Simulation summary

NbSbP2O10 [P4mm], -1.6% biaxial strain in the (001) plane
functional: r2SCAN
lowest optical phonon at the zone centre (negative if imaginary): -123.3 cm⁻¹
mean electronic relative permittivity: 3.647
long-wavelength refractive index (mean over directions): 1.910
birefringence (extraordinary less ordinary index): 0.021

AlSn$_{3}$Cu$_{2}$ [Fmm2, No. 42], uniaxial [010] strain of -3.6%, laterally clamped
functional: r2SCAN
lowest optical phonon at the zone centre (negative if imaginary): 77.98 cm⁻¹

Mo$_{2}$IrSi$_{3}$ [P4/mmm, No. 123]
functional: HSE06
density of states within about 0.2 eV of the Fermi level: 0.513 states/eV per atom

ordered Mg$_{0.5}$Hg$_{0.5}$S [Cm, No. 8]
functional: LDA
mean electron mass: 0.13 m_e

Ta$_{2}$MoNi [P4/mmm, No. 123]
functional: EAM (force field)
volume: 15.5 Å³/atom

Y$_{2}$Cu$_{3}$Zn [Cm, No. 8]
functional: HSE06
density of states within about 0.2 eV of the Fermi level: 0.528 states/eV per atom

TiZn2 [P-3m1]
functional: HSE06
volume: 15.0 Å³/atom
experimental value: TiZn2 (P63/mmc): volume 15.19 Å³/atom (diffraction)

NiAs-type CrSe
functional: PBEsol+DMFT
remark: not the ground state
largest lasting moment of a d shell in the paramagnet: 4.004 μB
largest instantaneous moment of a d shell: 4.134 μB